Calculated properties

When V2Fe (P-3m1) is calculated with MACE-MPA-0 (machine-learned potential), the V/N is 12.4 Å³ per atom.
We ran r2SCAN on SrS₃ (P4̄2₁m) and found that its V/N is 22.6 Å³ per atom.
We ran r²SCAN+rVV10 on Pb₂TeI₂ (R3̄m) and found that its V/N is 39.1 Å³ per atom.
When unstrained HgTe (F-43m) is measured, the volume is 34.01 Å³/atom (diffraction). We ran PBEsol on zinc-blende HgTe (+1% biaxial strain in the (110) plane) and found that its V/N is 34.9 Å³ per atom.
We ran HSE12s on BaPdZn2Ga (Imm2) (at 2 GPa) and found that its V/N is 21.6 Å³ per atom.
When Mg₂HgS₂Se (R3m) is calculated with r2SCAN, the V/N is 24.9 Å³ per atom.
When ScZrS (P4/nmm) is calculated with HSE06, the V/N is 20.0 Å³ per atom.
We ran OFR2 on ZnAu₂Hf (P4/mmm) and found that its V/N is 17.0 Å³ per atom.
We ran HSE06 on PdSbAs (Pmn21) and found that its V/N is 21.0 Å³ per atom.
When NbN (P-6m2) at ambient pressure is measured, the volume is 10.44 Å³/atom (diffraction). We ran PBEsol on WC-type NbN (at 2.5 GPa) and found that its V/N is 10.6 Å³ per atom.
We ran r2SCAN on BiAl₂SbO₈ (Cmmm) and found that its V/N is 10.7 Å³ per atom.
In the lab, InAu2Ce (Fm-3m) shows a volume of 22.28 Å³/atom (diffraction). We ran PET-OMat-S (machine-learned potential) on InAu₂Ce (Fm3̄m) and found that its V/N is 22.5 Å³ per atom.